monoclinic NbIr (No. 11) was studied in SOGGA11, where its density of states within about 0.2 eV of the Fermi level equals 0.658 states/eV per atom and its mean Fermi velocity equals 4.766 10⁵ m/s. ZnVN2 (R-3m) was studied in r2SCAN meta-GGA, where its density of states within about 0.2 eV of the Fermi level equals 0.632 states/eV per atom, its mean Fermi velocity equals 2.760 10⁵ m/s, its Drude plasma energy (mean over directions) equals 4.143 eV, its Drude plasma energy (in the basal plane) equals 4.958 eV, its Drude plasma energy (along c) equals 1.522 eV and its resistivity times mean free path, ρλ (mean over directions) equals 9.142 10⁻¹⁶ Ω m². trigonal Sc$_2$InAl$_3$N$_6$ (No. 156) was studied in N12, where its formation energy equals -0.97 eV/atom. SnSi3O8 (P2/m) was studied in r2SCAN meta-GGA, where its calculated band gap equals 3.92 eV. Within DFT-LDA, Cs2SeF2Cl4 (I4/mmm) is found to have a calculated smallest direct gap of 2.576 eV. cubic LuCu$_4$In (No. 216) (+3.6% biaxial strain in (001), no Poisson relaxation) was studied in r2SCAN meta-GGA, where its mean distance to the nearest neighbour equals 2.688 Å, its shortest distance from Lu to its first shell of neighbours equals 2.983 Å and its longest distance from Lu to its first shell of neighbours equals 3.151 Å. Within DFT (PBEsol), InGa2BN4 (Pm) (remark: without LO-TO splitting) is found to have a highest zone-center phonon frequency of 914 cm-1. monoclinic SrVP$_2$O$_8$ (No. 12) was studied in r2SCAN meta-GGA, where its formation energy equals -2.76 eV/atom. trigonal SrLaAg$_2$Ga$_2$ (No. 164) was studied in r2SCAN+D3(BJ)-ATM, where its density of states within about 0.2 eV of the Fermi level equals 0.875 states/eV per atom. tetragonal Ca$_2$ScAgO$_4$ (No. 123) was studied in CAM-B3LYP, where its calculated smallest direct gap equals 6.562 eV. Within r2SCAN meta-GGA, monoclinic BaSrGeSe$_4$ (No. 6) is found to have a mean distance from Ba to its 11 nearest neighbours of 3.562 Å and a mean distance from Sr to its 11 nearest neighbours of 3.542 Å. trigonal ordered TiS$_{0.4}$Se$_{1.2}$Te$_{0.4}$ (No. 156) (+2% isotropic strain within the (0001) plane) was studied in r2SCAN+SOC, where its density of states within about 0.4 eV of the Fermi level equals 0.412 states/eV per atom. MgCd2SSe2 (Immm) was studied in mTASK, where its hole mass (harmonic mean over directions) equals 0.575 m_e. cubic ZrNbV$_4$ (No. 216) was studied in rev-vdW-DF2, where its density of states within about 0.2 eV of the Fermi level equals 1.731 states/eV per atom. orthorhombic FrPdH (No. 63) was studied in DFT (PBEsol), where its volume equals 26.1 Å³/atom. Within PET-OMat-S (machine-learned potential), Hf2Al (Amm2) is found to have a volume of 20.4 Å³/atom. hexagonal YPd$_2$Al$_3$ (No. 191) (-1.5% isotropic strain within the (10$\bar{1}$0) plane) was studied in DFT (PBEsol), where its density of states within about 0.2 eV of the Fermi level equals 0.421 states/eV per atom, its energy relative to the unstrained cell equals 6.529 meV/atom and its mean in-plane stress, positive in tension equals -3.978 GPa. hexagonal ordered W$_{0.8}$Mo$_{0.2}$N (No. 187) was studied in vdW-DF-C09, where its formation energy equals -0.60 eV/atom. hexagonal TiCuGe (No. 189) was studied in DFT (PBEsol), where its elastic constant C33 equals 223.4 GPa, its elastic constant C44 equals 110.1 GPa, its Poisson's ratio (Hill average) equals 0.269, its longitudinal speed of sound in a polycrystal equals 5.997 km/s, its transverse speed of sound in a polycrystal equals 3.371 km/s and its elastic Debye temperature equals 462.2 K. tetragonal BeZn$_2$CdS$_4$ (No. 111) was studied in r2SCAN meta-GGA, where its mean electron effective mass equals 0.23 m_e. monoclinic LiY$_2$RuO$_6$ (No. 14) was studied in SevenNet-l3i5 (machine-learned potential) (remark: not the ground state), where its volume equals 11.7 Å³/atom. trigonal ZnS (No. 156) (+2% biaxial strain in (11$\bar{2}$0), no Poisson relaxation) was studied in MACE-MPA-0 (machine-learned potential), where its energy relative to the unstrained cell equals 7.909 meV/atom and its mean in-plane stress, positive in tension equals 2.997 GPa. monoclinic ordered Al$_{0.6}$Ga$_{0.4}$Sb$_{0.4}$As$_{0.6}$ (No. 8) was studied in HSE06 hybrid DFT, where its volume equals 25.2 Å³/atom. orthorhombic ordered TaAs$_{0.5}$P$_{0.5}$ (No. 26) was studied in HSE06 hybrid DFT, where its volume equals 16.8 Å³/atom. Within PET-OMat-S (machine-learned potential), HfTi2GeC4 (P3m1) (remark: without LO-TO splitting) is found to have a highest zone-center phonon frequency of 686 cm-1. Ir2PtNi (I-4m2) (+1.5% biaxial strain in the (001) plane) was studied in HSE06 hybrid DFT, where its lowest optical phonon at the zone centre (negative if imaginary) equals 139.2 cm⁻¹. Within DFT (PBEsol), monoclinic Sr$_2$SbSnP (No. 11) is found to have a calculated smallest direct gap of 0.780 eV. LaAuOS (Cmme) was studied in MACE-MPA-0+D3(BJ) (machine-learned potential), where its shear modulus (Hill average) equals 40.20 GPa, its Young's modulus (Hill average) equals 104.3 GPa, its Poisson's ratio (Hill average) equals 0.297, its longitudinal speed of sound in a polycrystal equals 4.019 km/s, its transverse speed of sound in a polycrystal equals 2.161 km/s and its elastic Debye temperature equals 271.5 K. cubic SrAg$_5$ (No. 216) was studied in HISS, where its volume equals 21.6 Å³/atom. In experiments on SrAg5 (P6/mmm), the volume is 21.47 Å³/atom (diffraction). monoclinic Ta$_{10}$CoCu (No. 12) was studied in PBEsol+SOC, where its density of states within about 0.4 eV of the Fermi level equals 0.820 states/eV per atom, its largest spin moment on one atom equals 0.725 μB and its largest orbital moment on one atom, in size equals 0.089 μB. Within r2SCAN meta-GGA, orthorhombic MgSiN2 (Pna21) (-1.2% uniaxial strain along [100]) is found to have a longest distance from N to its first shell of neighbours of 1.753 Å and a mean transverse strain of 0.312 %. orthorhombic Sc$_2$AgAl (No. 63) (lattice parameters set to Sc$_2$AgZn values) was studied in HSE06 hybrid DFT, where its calculated band gap equals 0.00 eV.